{"compound": "MgLaScCd", "space_group": "F-43m, no. 216", "system": "uniaxially strained by +1% along [100]", "method": "GGA-PBEsol", "remark": "without LO-TO splitting", "highest zone-center phonon [cm-1]": 215}
{"compound": "ScZr4Tl", "space_group": "Cmmm, no. 65", "method": "HSE06 hybrid DFT", "elastic Debye temperature [K]": 289.4}
{"compound": "Na3InI2Cl4", "space_group": "P-1, no. 2", "system": "ε_biax = +1% in the (001) plane", "method": "DD-r2SCANH", "calculated smallest direct gap [eV]": 4.699}
{"compound": "SnS2", "space_group": "Pna21", "observed": "SnS2 (hexagonal, P-3m1): band gap = 2.3 eV", "method": "HSE06 hybrid DFT", "calculated band gap [eV]": 2.91}
{"compound": "Sn2TaSb3O12", "space_group": "P1, no. 1", "method": "MACE-MPA-0 (machine-learned potential)", "bulk modulus [GPa]": 90}
{"compound": "InGa4Bi5", "space_group": "I-4m2", "method": "r2SCAN meta-GGA", "formation energy [eV/atom]": -0.02}
{"compound": "MgVO2", "space_group": "C2/m", "system": "+2% uniaxial strain along [100], other dimensions held", "method": "LC-ωPBE", "calculated band gap [eV]": 8.45}
{"compound": "Sn3Si11", "space_group": "R3m, no. 160", "method": "PET-OMAD-S (machine-learned potential)", "shear modulus (Hill average) [GPa]": 36.09, "Young's modulus (Hill average) [GPa]": 92.85, "elastic constant C11 [GPa]": 126.0, "elastic constant C12 [GPa]": 47.48, "elastic constant C13 [GPa]": 41.72, "elastic constant C33 [GPa]": 138.3}
{"compound": "TiPtHg", "space_group": "P4/nmm, no. 129", "system": "+3.6% shear deformation between [100] and [001]", "method": "DFT-LDA", "density of states within about 0.2 eV of the Fermi level [states/eV per atom]": 0.890, "energy relative to the unstrained cell [meV/atom]": 4.932, "shear stress [GPa]": 2.653}
{"compound": "Ru2PtPd", "space_group": "P4/mmm, no. 123", "method": "SevenNet-0 (machine-learned potential)", "shear modulus (Hill average) [GPa]": 31.05, "Young's modulus (Hill average) [GPa]": 89.48, "elastic constant C11 [GPa]": 286.8, "elastic constant C12 [GPa]": 268.6, "elastic constant C13 [GPa]": 220.4, "elastic constant C33 [GPa]": 285.6}
{"compound": "YTi2Al9", "space_group": "P-3m1", "method": "DFT-LDA", "volume [Å³/atom]": 16.0}
{"compound": "ScAgCd2", "space_group": "Fm-3m, no. 225", "method": "r2SCAN-L", "density of states within about 0.2 eV of the Fermi level [states/eV per atom]": 0.477, "mean Fermi velocity [10⁵ m/s]": 5.452}
{"compound": "Ga5AlN2P4", "space_group": "P3m1, no. 156", "method": "GGA-PBEsol", "remark": "without LO-TO splitting", "highest zone-center phonon [cm-1]": 616}
{"compound": "calcia", "system": "ε_biax = -1% in the (110) plane", "observed": "unstrained CaO (Fm-3m): volume = 13.92 Å³/atom (300 K, diffraction)", "method": "rigid-ion Morse (force field)", "volume [Å³/atom]": 13.4}
{"compound": "Mg2Zn2S3Te", "space_group": "R3m, no. 160", "system": "ε_biax = -0.75% in the (0001) plane", "method": "HSE06 hybrid DFT", "lowest optical phonon at the zone centre (negative if imaginary) [cm⁻¹]": 34.15}
{"compound": "Ba2ScBiO6", "space_group": "R-3, no. 148", "method": "GGA-PBEsol", "remark": "doubtful: the cell is unstable against strain in DFT", "elastic constant C11 [GPa]": 124.2, "elastic constant C12 [GPa]": 202.1, "elastic constant C13 [GPa]": 82.53, "elastic constant C33 [GPa]": 235.1, "elastic constant C44 [GPa]": 26.02, "shear modulus (Hill average) [GPa]": 64.44}
{"compound": "hcp lutecium", "system": "ε_biax = +3% in the (11-20) plane", "method": "HSE06 hybrid DFT", "lowest optical phonon at the zone centre (negative if imaginary) [cm⁻¹]": 57.89}
{"compound": "Ga5P2As2Sb", "space_group": "I-4m2, no. 119", "method": "r2SCAN meta-GGA", "formation energy [eV/atom]": -0.40}
{"compound": "tristrontium aluminate", "space_group": "I4/mmm, no. 139", "system": "ε_biax = -0.8% in the (001) plane", "observed": "unstrained Sr3Al2O6 (Pa-3): band gap = 6.3 eV", "method": "r2SCAN meta-GGA", "calculated band gap [eV]": 2.56}
{"compound": "MnGa2SO3", "space_group": "P1, no. 1", "method": "HSE06 hybrid DFT", "remark": "not the ground state", "mean distance from O to its 3 nearest neighbours [Å]": 1.925}
{"compound": "tantalum(II) oxide", "space_group": "R-3m, no. 166", "system": "external pressure of 16 GPa", "method": "HSE06 hybrid DFT", "density of states within about 0.2 eV of the Fermi level [states/eV per atom]": 0.342, "mean Fermi velocity [10⁵ m/s]": 9.755}
{"compound": "SrAu2Sn", "space_group": "R-3m, no. 166", "method": "SevenNet-0 (machine-learned potential)", "remark": "without LO-TO splitting", "highest zone-center phonon [cm-1]": 100}
{"compound": "Ta5Cu", "space_group": "Cmmm, no. 65", "method": "PET-MAD-S 1.6 (machine-learned potential)", "remark": "without LO-TO splitting", "highest zone-center phonon [cm-1]": 171}
{"compound": "Fr2Ga2P2O", "space_group": "C2/m, no. 12", "method": "GGA-PBEsol", "formation energy [eV/atom]": -0.81}